Relaxed structures from a DFT study of AlAs (F-43m) with S on 6.25% of the As sites (1.4×10²¹ cm⁻³); periodic array of neutral dopants, at the undoped r2SCAN lattice

They can include metastable forms, forms that only their symmetry keeps from distorting, and reference structures, such as a clean host or a free molecule. Many lattices were held, and may come from another functional.

A doped cell (Al16As15S), relaxed in r2SCAN on the undoped crystal's lattice:
{"group": "I-43m", "cell": {"a": 11.357}, "sites": [["Al", "8c", 0.1256, 0.1256, 0.8744], ["Al", "24g", 0.1248, 0.3743, 0.6257], ["As", "6b", 0, 0, 0.5], ["As", "24g", 0.0009, 0.2487, 0.2487], ["S", "2a", 0, 0, 0]]}
